| Compound | Symmetry | Theory | Remark | Theoretical bandgap [eV] | experimental value |
|---|---|---|---|---|---|
| tetragonal In₂ZrBr₆ | P4/mnc | HSE06 | - | 2.91 | - |
| SrPtH4 | Immm | PBEsol | - | 1.26 | - |
| orthorhombic Ba₂HgO₃ | Immm | r2SCAN+rVV10 | - | 0.43 | - |
| RbNaTe | P4/nmm | HSE06+D3 | - | 3.03 | - |
| BaSrTi2O6 | Fm-3m | HSE06 | - | 3.27 | Ba0.5Sr0.5TiO3 (alloy, Pm-3m): optical gap = 3.05 eV (film, spin-coated at 5500 rpm on Si(100), annealed 850 C, reflectance Tauc plot) |
| Lu3ScTe6 | C2/m | r²SCAN | - | 0.57 | - |
| hexagonal Zn₄InGaO₇ | P6₃/mmc | HSE06 | - | 2.82 | Zn4InGaO7 (amorphous): optical gap = 2.85 eV (298 K, nominal target composition, film Zn content differs, Tauc plot) |
| cubic Nd₂Ti₂O₇ | Fd3̄m | r²SCAN | 4f levels left out | 3.28 | - |
| orthorhombic V₂O₅ | Pmna | HSE06 | - | 2.87 | V2O5 (orthorhombic, Pmmn): band gap = 2.24 eV (semiconducting state, below transition temperature) |
| InGa3Se4 | Pm | HSE06 | - | 1.63 | - |
| stibiotantalite (TaSbO₄) | - | HSE06 | - | 4.21 | band gap = 3.7 eV (powder, diffuse reflectance) |
| rhombohedral Sr₂La₂P₃H | R3̄m | HSE06 | - | 0.88 | - |
| monoclinic In₂AlAsTe₃ | Pm | HSE06 | - | 0.84 | - |
| monoclinic FePS | P2₁/c | HSE06 | - | 2.09 | band gap = 0.25 eV (arsenopyrite type, ceramic, thermal gap, from resistivity above 500 K, resistivity vs temperature) |
| monoclinic Ag₂SeI₆ | C2/m | HSE06 | - | 1.14 | - |
| orthorhombic K₂AuAs | Cmcm | HSE06 | - | 1.53 | - |
| trigonal HgSb₂O₆ | P3̄1m | DD-r2SCANH with spin-orbit coupling | - | 2.95 | - |
| trigonal HgAs₂O₆ | P3̄1m | DD-r2SCANH with spin-orbit coupling | - | 3.42 | - |
| trigonal LaY₂Ag₃ | P3̄m1 | r²SCAN | - | 0.00 | - |
| rhombohedral CdCN₂ | R3̄m | r2SCAN+D4 | - | 2.83 | - |
| La3NiN | Cmcm | r²SCAN | - | 0.00 | - |
| Ag3AuBr4 | Pm-3m | HSE06 | - | 0.10 | - |
| KNaH2 | R-3m | evGW0 | - | 6.67 | - |
| hexagonal CaHSeI | P6₃mc | HSE06 | - | 4.52 | - |